First-principles data

DFT-r2SCAN gives ordered In0.4Al0.2Ga0.4P0.8As0.2 (Cm) (under uniaxial strain of -2.4% in the [100] direction) a theoretical E_g^dir of 1.607 eV. Experiment gives unstrained MoTe2 (2H, P63/mmc) a band gap of 1.0 eV. r2SCAN0 predicts that α-molybdenum ditelluride (+4.5% shear deformation between [1-100] and [0001]) has a theoretical energy gap of 1.92 eV. DFT-HSE06 predicts that MgCdZnHgS4 (I-4) has a theoretical E_g^dir of 2.364 eV. PET-OMAD-S (machine-learned potential) gives Ag2 Sn3 (P6_3/mmc) (remark: without LO-TO splitting) a highest Γ-point phonon frequency of 165 cm⁻¹. GFN1-xTB (tight binding) predicts that face-centered cubic palladium (under biaxial strain of -0.75% in the (111) plane) has a strain energy of 0.287 meV/atom and a direction-averaged in-plane stress σ_ip (positive for tension) of -0.601 GPa. DFT-HSE06 gives Cr1 Os1 Ru4 Ti6 (Immm) (remark: doubtful) a formation energy from the elements of -0.80 eV per atom. RPA@r2SCAN predicts that As1 Au2 Cu1 (P4/mmm) has a formation energy from the elements of 0.12 eV per atom. DFT-r2SCAN gives VW4Si3 (I4/mcm) an a-axis length of 9.613 Å, a c-axis lattice parameter of 4.826 Å, a density of 12.97 g/cm3 and an average nearest-neighbor distance of 2.507 Å. Experimentally, unstrained Zn2SiO4 (Imma) has a volume of 9.90 Å³/atom (diffraction). PET-MAD-S 1.6 (machine-learned potential) gives modified spinel zinc silicate (under biaxial strain of -1.2% in the (100) plane) a volume of 9.7 Å3/atom. OFR2 predicts that Al1 B3 N4 (R3m) has a theoretical energy gap of 3.10 eV. DFT-r2SCAN gives Tl2MnSiS4 (I-42m) a largest local spin magnetic moment μ_spin of 4.385 μ_B. WC predicts that FeSn2 (I4/mcm) (+4.5% shear strain between [100] and [001]) has a magnetization M of 0.46 μB per atom. In the lab, Ta2Ni (I4/mcm) shows a volume of 15.55 Å³/atom (diffraction). rVV10 predicts that CuAl2-type Ta2Ni has a volume of 16.0 Å3/atom. MACE-MPA-0 (machine-learned potential) gives scheelite LuNbO4 (I41/a) a volume of 12.2 Å3/atom. sX-LDA gives CoSnTe (P21/c) (on the lattice of RhSnTe) (remark: doubtful: the gap is so narrow that the bands may be crossed or inverted) a theoretical energy gap of 0.03 eV. MACE-MPA-0 (machine-learned potential) gives zinc-blende Si0.5Ge0.5 (under uniaxial strain of -1.2% in the [001] direction) a strain energy of 0.768 meV/atom and a uniaxial stress (tension positive) of -0.931 GPa.